DFT results

Q: What does PBEsol give for YPb₂TaO₆ (Amm2)?
A: The theoretical largest spacing between adjacent energy levels near the Fermi level is 2.732 eV and the theoretical occupied-unoccupied gap is 2.732 eV.

Task: estimate the PBE+D4 result for a chlorine substitutional on oxygen (Cl_O) in zinc oxide (1 out of 18).
Answer: theoretical largest spacing between adjacent energy levels near the Fermi level 0.715 eV and theoretical occupied-unoccupied gap 0.000 eV
Experiment gives undoped ZnO (P63mc) a band gap of 3.25 eV.

Task: estimate the optB88-vdW result for Sb substituting for Ge (site 1 of 2) in GeSi5 (Cm) (16.7% Sb).
Answer: theoretical largest spacing between adjacent energy levels near the Fermi level 0.476 eV and theoretical occupied-unoccupied gap 0.000 eV

Q: What does HSE06@PBE give for a neutral O vacancy (site 3 of 9) in LaYO3 (P3m1) (45-atom cell)?
A: The theoretical largest spacing between adjacent energy levels near the Fermi level is 3.789 eV and the theoretical occupied-unoccupied gap is 1.404 eV.

Q: What does PBE give for a silicon substitutional on phosphorus (Si_P) (site 2 of 2) in Al₄P₂AsSb (Pm) (8.33% Si-doped)?
A: The theoretical largest spacing between adjacent energy levels near the Fermi level is 0.592 eV and the theoretical occupied-unoccupied gap is 0.000 eV.

Q: What does PBEsol give for a scandium substitutional on lutetium (Sc_Lu) in MgAgAs-type LuNiSb (1 out of 8)?
A: The theoretical largest spacing between adjacent energy levels near the Fermi level is 0.204 eV and the theoretical occupied-unoccupied gap is 0.204 eV.

Task: estimate the r2SCAN+rVV10 result for F substituting for S in 2H-WS2 (P63/mmc) (under +2.4% of biaxial strain in the (0001) plane, 1 in 16) (remark: doubtful).
Answer: theoretical largest spacing between adjacent energy levels near the Fermi level 0.326 eV
When WS2 (layered van der Waals crystal, P63/mmc) is measured, the band gap is 1.4 eV (300 K, ionic liquid-gated ambipolar transistor transfer curves).

Task: estimate the vdW-DF2 result for ZnGaPS (R3m).
Answer: theoretical largest spacing between adjacent energy levels near the Fermi level 1.982 eV and theoretical occupied-unoccupied gap 1.982 eV

Task: estimate the optB86b-vdW result for a neutral tin vacancy defect (Vac_Sn) (site 2 of 2) in SnSiC₂ (P3m1) (32-atom host supercell) (remark: doubtful: the moment doesn't fit the electron count, so bands are partly filled on this k-mesh).
Answer: theoretical largest spacing between adjacent energy levels near the Fermi level 0.602 eV and theoretical occupied-unoccupied gap 0.000 eV

Q: What does LDA give for neutral fluorine in an interstitial position (Fᵢ) in SnSSe (P3m1) (24-atom host supercell)?
A: The theoretical largest spacing between adjacent energy levels near the Fermi level is 0.468 eV and the theoretical occupied-unoccupied gap is 0.000 eV.
As measured, SnSSe (alloy, P-3m1) has a band gap of 1.59 eV (nanostructure, diffuse reflectance).

Q: What does HSE06 give for a neutral molybdenum vacancy defect (Vac_Mo) in WMoSe₃Te (Imm2) (24-atom host supercell)?
A: The theoretical largest spacing between adjacent energy levels near the Fermi level is 0.279 eV and the theoretical occupied-unoccupied gap is 0.254 eV.

Q: What does HSE06@PBE give for Sn substituting for Ge (site 2 of 6) in SiGe (P3m1) (1 in 18)?
A: The theoretical largest spacing between adjacent energy levels near the Fermi level is 0.845 eV and the theoretical occupied-unoccupied gap is 0.845 eV.
In the lab, Si0.5Ge0.5 (alloy, amorphous) shows an optical gap of 1.45 eV (film, hydrogenated a-Si,Ge:H, about 50 at.% Ge, glow discharge, Tauc plot).